Computed values

PBE run on Cd₂ClP, 2D sheet, in-plane uniaxial ε = +2.4%, ⊥ shortest lattice translation, other dimensions kept constant (remark: doubtful) finished: electron affinity = 4.59 eV
PBEsol run on KO (space group P-62m) finished: computed band gap = 2.23 eV
PBEsol run on CdZn4S5 (space group R3m), +2.25% uniaxial strain along [0001], other dimensions held finished: hole mass (harmonic mean over directions) = 0.503 m_e, energy relative to the unstrained cell = 4.011 meV/atom, uniaxial stress, positive in tension = 3.051 GPa
PBE run on AlAuCr₄S₈ (space group F4̄3m) finished: formation energy = -0.70 eV per atom
LDA run on L21 AlFe₂V, -4.5% [001] uniaxial strain, lateral dimensions fixed finished: energy relative to the unstrained cell = 37.22 meV/atom, uniaxial stress, positive in tension = -25.73 GPa
LAK run on Ba₂O₆TiZr (space group P4/mmm), +1.6% [110] uniaxial strain, lateral dimensions fixed finished: computed band gap = 2.29 eV [measured: unstrained Ba2O6TiZr (alloy, Pm-3m): band gap 3.3 eV (diffuse reflectance)]
LDA run on rocksalt SnTe (space group Fm3̄m) finished: volume = 30.3 Å³ per atom [measured: volume 31.55 Å³/atom (diffraction)]
HSE06@PBE run on S₄Se₂Sn₃ (space group P1̄) finished: computed band gap = 1.84 eV
LDA run on NiAs-type MoN (space group P63/mmc), -3% uniaxial strain along [0001] finished: density of states within about 0.2 eV of the Fermi level = 0.437 states/eV per atom, mean Fermi velocity = 7.228 10⁵ m/s, energy relative to the unstrained cell = 20.32 meV/atom, uniaxial stress, positive in tension = -21.89 GPa
LDA+U run on Cl₂Mn (space group P3̄m1) (remark: not the ground state) finished: net magnetic moment = 1.67 μB per atom
PBE run on Cu₂InO₄Sc (space group P3̄m1), +1.5% biaxial strain parallel to (112̄0) (remark: doubtful) finished: hole mass (harmonic mean over directions) = 1.261 m_e
PBEsol run on Ni₆PdPt (space group P4/mmm), sheared by +3.38% between the [001] and [110] axes finished: net magnetic moment = 0.61 μB per atom
PET-OMat-S (machine-learned potential) run on kesterite-type Cu₂Se₄SiZn finished: bulk modulus = 63 GPa
LDA run on Bi₃GeSbSe₇ (space group P3m1) finished: formation energy = -0.28 eV per atom
optB88-vdW run on AuIn₂Sn₂ (space group I4/mmm) finished: volume = 26.4 Å³ per atom
GW (G0W0@PBE) run on Li6O2ClI (space group P4/mmm) finished: computed band gap = 6.09 eV
LDA run on 2H-AlP (remark: without LO-TO splitting) finished: highest zone-center phonon frequency = 443 cm⁻¹
LAK run on Cu₄SeTe₃ (space group P4mm) (remark: doubtful: it includes the strain energy of another functional's geometry) finished: formation energy = -0.03 eV per atom
MACE-MPA-0 (machine-learned potential) run on N₃Nb₂Ti (space group P3̄m1) finished: volume = 10.4 Å³ per atom
PBEsol run on rocksalt LaSb (space group Fm3̄m) finished: volume = 33.5 Å³ per atom [measured: volume 34.17 Å³/atom (diffraction)]
PBEsol run on IrLaP (space group I4₁md), -0.75% biaxial strain parallel to (110) (remark: without LO-TO splitting) finished: highest zone-center phonon frequency = 351 cm⁻¹
r²SCAN+D3(BJ) run on InSbSe₃ (space group R3m), +0.75% biaxial strain parallel to (0001) finished: mean electron effective mass = 0.21 electron masses
r2SCAN run on MoN₂W (space group Pmm2), [100] axis strained uniaxially by -0.75% finished: volume = 10.2 Å³ per atom
rev-vdW-DF2 run on Co₃Fe (space group P4/mmm) finished: net magnetic moment = 1.79 μB per atom